Within HSE06 with 10% exact exchange, KMgBi (P4/nmm) (share: 10) is found to have a HSE06 band gap with 10% exact exchange of 0.66 eV. Experiment gives KMgBi (P4/nmm) a band gap of 0.02 eV (single crystal, 5.2 K, scanning tunnelling spectroscopy). Within HSE06 with 10% exact exchange, InIrO4 (P2_1/c) (share: 10) is found to have a HSE06 band gap with 10% exact exchange of 0.00 eV.